Q: What does PBE0 give for hafnium germanate (space group P-4m2)?
A: The calculated lowest direct bandgap is 3.187 eV.

Q: What does PET-OMAD-S (machine-learned potential) give for magnesium sulphide (space group P63mc) (P63mc before relaxation)?
A: The V/N is 22.5 Å³/atom.
Measurements on MgS (Fm-3m) find a volume of 17.61 Å³/atom (diffraction).

Q: What does DFT-LDA give for Mo3VS8 (space group Imm2) (+0.5% uniaxial strain along [001])?
A: The density of states within about 0.4 eV of the Fermi energy is 0.234 states/eV per atom, the strain-induced change in total energy is 0.293 meV per atom and the uniaxial tensile stress (negative in compression) is 1.119 GPa.

Q: What does PBE+D3(BJ) give for W3MoS3Se5 (space group P3m1) (ε_[11-20] = -3%, uniaxial)?
A: The strain-induced change in total energy is 12.11 meV per atom and the uniaxial tensile stress (negative in compression) is -7.013 GPa.

Q: What does DFT (r2SCAN) give for Hf8N5 (space group P-4m2) (+3.6% strain along the [001] axis, no transverse cell relaxation)?
A: The density of states within about 0.4 eV of the Fermi energy is 0.421 states/eV per atom and the uniaxial tensile stress (negative in compression) is 11.27 GPa.

Q: What does DFT (PBE) give for tetragonal potassium niobium oxide (ε_biax = -1.6% in the (001) plane)?
A: The lattice parameter a is 3.930 Å, the average nearest-neighbor distance ⟨d_NN⟩ is 2.079 Å, the shortest Nb–neighbor distance in the first coordination shell is 1.809 Å and the longest Nb bond length in the first coordination shell is 1.990 Å.
Measurements on unstrained KNbO3 (P4mm) find a = 3.996, c = 4.063 Å (diffraction).

Task: estimate the rSCAN result for FePt2Li (space group P4/mmm) (remark: not the ground state).
Answer: density of states within about 0.2 eV of the Fermi energy 0.596 states/eV per atom, mean magnitude of the group velocity on the Fermi surface 4.375 10⁵ m/s, DOS spin polarization near E_F -52.77 % and maximum spin magnetic moment on a single atom 3.381 μ_B

Task: estimate the rigid-ion Morse (force field) result for zirconium dioxide (space group P42/nmc) (external pressure of 2.5 GPa) (remark: doubtful: this method may have relaxed the cell to another structure than the given one).
Answer: V/N 10.9 Å³/atom
Experimentally, ZrO2 (P42/nmc) at ambient pressure has a volume of 11.13 Å³/atom (diffraction).

Task: estimate the rSCAN result for alpha-iron.
Answer: magnetic moment 2.66 μB per atom
Experimentally, it has a saturation moment per atom of 2.2 μB (bcc, 0 K).

Q: What does HSE06@PBE give for Mg2AsBr (space group R3m) (external pressure of 6 GPa)?
A: The calculated energy gap is 1.04 eV.

Task: estimate the DFT (PBE) result for InAlSb2 (space group P3m1).
Answer: lattice parameter a 4.530 Å, lattice constant c 7.471 Å, calculated density 4.818 g/cm³ and average nearest-neighbor distance ⟨d_NN⟩ 2.744 Å

Task: estimate the DFT (r2SCAN) result for VHfS4 (space group C2/m).
Answer: magnetic moment 0.17 μB per atom

Task: estimate the DFT (PBEsol) result for dipotassium sodium hexafluoroaluminate (space group Fm-3m) (ε_biax = +2% in the (111) plane).
Answer: V/N 13.7 Å³/atom
As measured, unstrained K2NaAlF6 (Fm-3m) has a volume of 13.36 Å³/atom (diffraction).

Q: What does hybrid DFT (HSE06) give for WMoS2Se2 (space group P3m1) (-1.5% biaxial strain in the (0001) plane)?
A: The calculated energy gap is 1.23 eV.
As measured, WMoS2Se2 (alloy, P63/mmc) has an optical gap of 1.74 eV (nanostructure, UV-Vis absorbance).

Task: estimate the hybrid DFT (HSE06) result for HfSSe (space group P3m1) (-3.6% biaxial strain in the (0001) plane) (remark: doubtful: the step to a band edge, which was taken from another method's bands, may not hold here).
Answer: calculated energy gap 0.57 eV

Task: estimate the revPBE result for silver bismuth disulfide (space group R-3m) (remark: without LO-TO splitting).
Answer: highest Γ-point phonon frequency 235 cm-1

Task: estimate the SevenNet-0 (machine-learned potential) result for Ba2AuGaO4 (space group P4/mmm).
Answer: Hill-averaged shear modulus G_H 39.59 GPa, VRH-averaged elastic modulus E 102.2 GPa, C11 152.1 GPa, C12 86.41 GPa, C13 44.08 GPa and C33 107.5 GPa

Q: What does DFT (PBEsol) give for Ti5WC3 (space group Cm)?
A: The V/N is 12.6 Å³/atom.

Task: estimate the PBE0@PBE result for a sheet of ZrAsBr (+2.4% in-plane uniaxial strain perpendicular to the shortest lattice vector, other dimensions fixed) (remark: doubtful).
Answer: valence band maximum below the vacuum level 5.82 eV

Task: estimate the DFT (PBEsol) result for Na2CdSnTe4 (space group I-42m) (remark: doubtful: the gap is so narrow that the bands may be inverted).
Answer: reciprocal of the direction-averaged inverse hole effective mass 0.472 mₑ

Task: estimate the SCAN result for Al3PAsSb (space group P3m1) (ε_[11-20] = -1%, uniaxial).
Answer: calculated lowest direct bandgap 0.919 eV

Task: estimate the SevenNet-l3i5 (machine-learned potential) result for GeSiO4 (space group Cmmm) (ε_biax = +0.8% in the (001) plane).
Answer: V/N 8.9 Å³/atom

Q: What does DFT (PBEsol) give for Zr3W2Si3 (space group P63/mcm) (+3.6% shear strain between [11-20] and [1-100])?
A: The density of states within about 0.4 eV of the Fermi energy is 0.531 states/eV per atom, the strain-induced change in total energy is 5.217 meV per atom and the τ_shear is 2.962 GPa.

Q: What does DFT (r2SCAN) give for CuScCl4 (space group P2/m) (remark: doubtful)?
A: The reciprocal of the direction-averaged inverse hole effective mass is 2.366 mₑ.

Q: What does DFT (PBE) give for Ag2Au2OSe (space group Amm2)?
A: The formation energy per atom is 0.03 eV per atom.

Task: estimate the MACE-MPA-0 (machine-learned potential) result for Cu4In3Sn (space group Pmm2).
Answer: Hill-averaged shear modulus G_H 17.72 GPa, VRH-averaged elastic modulus E 48.77 GPa, VRH Poisson's ratio 0.376, polycrystalline longitudinal sound velocity 3.316 km s⁻¹, transverse wave speed c_T in a polycrystalline solid 1.477 km s⁻¹ and Debye temperature from elastic constants 188.2 K

Q: What does SevenNet-0 (machine-learned potential) give for Pt3Cu4Al5 (space group Cmm2) (remark: doubtful: it relaxed to a cell whose proportions differ from the given one's by over 8%)?
A: The lowest zone-centre optic mode frequency (negative when imaginary) is -113.8 cm-1.

Q: What does DFT (r2SCAN) give for Sn7Si (space group P3m1) (under biaxial strain of +1.5% in the (0001) plane, other dimensions fixed)?
A: The strain-induced change in total energy is 5.096 meV per atom and the average in-plane stress (σ_xx + σ_yy)/2 (tensile > 0) is 1.544 GPa.

Task: estimate the DFT (PBEsol) result for HgZnSiSe2S2 (space group P-4) (-3% biaxial strain in the (110) plane).
Answer: V/N 21.7 Å³/atom

Task: estimate the DFT (PBE) result for B32 LiIn.
Answer: lowest zone-centre optic mode frequency (negative when imaginary) 122.8 cm-1

Task: estimate the PBE0@PBE result for Ga2BP3 (space group Imm2) (external pressure of 5 GPa).
Answer: calculated energy gap 2.14 eV

Task: estimate the DFT (PBE) result for silver bismuth tetraiodide (space group Imma) (+3% shear deformation between [100] and [001]).
Answer: calculated lowest direct bandgap 1.233 eV
Measurements on AgBiI4 (alloy, Fd-3m) find a smallest direct gap of 1.8 eV (film, UV-vis absorption).